Simulation summary

Sc(SO4)Br (C2/c, monoclinic) | HSE06 | theoretical smallest valence-to-conduction band separation at the same k-point: 5.04 eV
TlHgSbTe3 (Cmc21) | HSE06 | theoretical smallest valence-to-conduction band separation at the same k-point: 0.95 eV
RbIn2Cl2F5 (I4/mmm, tetragonal) | HSE06 | theoretical smallest valence-to-conduction band separation at the same k-point: 3.21 eV
Na3Fe2O6 (C2) | r2SCAN | theoretical smallest valence-to-conduction band separation at the same k-point: 0.78 eV
BaLa2O4 (R-3m, rhombohedral) | HSE06 | theoretical smallest valence-to-conduction band separation at the same k-point: 4.64 eV
SrBiO2Br (I4mm, tetragonal) | HSE06 | theoretical smallest valence-to-conduction band separation at the same k-point: 3.46 eV
AcCdInO4 (C2/c, monoclinic) | r2SCAN | theoretical smallest valence-to-conduction band separation at the same k-point: 1.78 eV
rocksalt barium oxide (Fm-3m, cubic) | HSE06 | theoretical smallest valence-to-conduction band separation at the same k-point: 3.32 eV; vs lab value: smallest direct gap = 3.98 eV (NaCl type, single crystal, 2 K, direct gap at X point)
Rb3SeS2 (P31m) | HSE06 | theoretical smallest valence-to-conduction band separation at the same k-point: 2.49 eV
LiCN (lithium cyanide) (P6_3mc, hexagonal) | r2SCAN | theoretical smallest valence-to-conduction band separation at the same k-point: 5.39 eV
α-lithium metaborate | r2SCAN | theoretical smallest valence-to-conduction band separation at the same k-point: 6.25 eV; vs lab value: optical gap = 7.56 eV (vacuum-UV transmission cutoff)
Al3PS3 (Pc, monoclinic) | HSE06 | theoretical smallest valence-to-conduction band separation at the same k-point: 3.00 eV
Fe2TiO4 (iron orthotitanate) (I4_1/a, tetragonal) | r2SCAN+U | theoretical smallest valence-to-conduction band separation at the same k-point: 1.83 eV; vs lab value: Fe2TiO4 (Fd-3m): band gap = 2.12 eV
LiGe3SbTe5 (R3m) | HSE06 | theoretical smallest valence-to-conduction band separation at the same k-point: 1.07 eV
CsAuI2 (I4_1/amd, tetragonal) | HSE06 | theoretical smallest valence-to-conduction band separation at the same k-point: 3.87 eV
CsLuO2 (P6_3/mmc, hexagonal) | HSE06 | theoretical smallest valence-to-conduction band separation at the same k-point: 4.44 eV | volumetric mass density: 7.97 g cm⁻³ | formation energy ΔEcp relative to the most competing phases: 4 meV/atom; vs lab value: CsLuO2 (phase not stated): density = 7.8 g/cm³